When Ni4CuAl5 [P4/m] is calculated with SevenNet-0 (machine-learned potential), the volume is 12 Å³/atom.
We ran DFT-PBEsol on rock-salt AlP [Fm-3m] and found that its volume is 16 Å³/atom.
We ran PBEsol+D3(BJ) on alpha-LiFeO2-type lithium indate (+3% biaxial strain in the (001) plane) and found that its volume is 11 Å³/atom.
When TiSi3C4 [P3m1] (-0.8% biaxial strain in the (0001) plane) is calculated with PET-MAD-S 1.6+D3(BJ) (machine-learned potential), the volume is 11 Å³/atom.
When B2 ZnTi is calculated with MACE-MPA-0 (machine-learned potential), the volume is 15 Å³/atom.
We ran PET-OMat-S (machine-learned potential) on B2 AgSc [Pm-3m, #221] and found that its volume is 20 Å³/atom. When it is measured, the volume is 19.86 Å³/atom (diffraction).
We ran PET-MAD-S 1.6 (machine-learned potential) on Pb11Bi [Pmm2] (-0.8% uniaxial strain along [001]) and found that its volume is 31 Å³/atom.
When RuSiS4 [Cmmm, #65] is calculated with DFT-PBE, the volume is 18 Å³/atom.
We ran DFT-PBEsol on FeCu6GeS8 [F-43m, #216] (at 5 GPa) and found that its volume is 17 Å³/atom.
We ran DFT-PBEsol on Ge2ZrTiO6 [I4mm, #107] and found that its volume is 13 Å³/atom.
When platinum [Fm-3m, #225] is calculated with DFT-PBE, the volume is 16 Å³/atom. Measurements on it find a volume of 15.08 Å³/atom (diffraction).
We ran r²SCAN+rVV10 on WNbSe3Te [P3m1, #156] (+3% biaxial strain in the (0001) plane) and found that its volume is 24 Å³/atom.